Computed values

1. ZrN (P63/mmc): PET-OMAD-S (machine-learned potential) lowest optical phonon at the zone centre (negative if imaginary) 174.0 cm⁻¹
2. ordered AlP0.75As0.25 (Amm2), -3.6% (001) biaxial strain: DFT-PBE (remark: without LO-TO splitting) highest zone-center phonon frequency 444 cm⁻¹
3. InSbSe2Te (R3m), on the lattice of BiSbSe2Te: HSEsol theoretical band gap 0.8 eV
4. KCoO2 (Cmme): DFT (LDA) (remark: doubtful: the gap is so narrow that the bands may be inverted) hole mass (harmonic mean over directions) 0.826 m_e
5. MoTiHf2C4 (C2/m), under uniaxial strain of -0.5% in the [010] direction: DFT-PBEsol volume 11 Å³ per atom
6. sulvanite NbCu3Se4 (P-43m): hybrid DFT (HSE06) theoretical smallest direct gap 2.734 eV [experimental value: smallest direct gap 2.45 eV (powder, optical absorption)]
7. PtCo2RuSi4 (R-3m): DFT-PBE volume 13 Å³ per atom
8. ordered SnS1.8Se0.2 (P3m1): DFT (r2SCAN) theoretical smallest direct gap 1.568 eV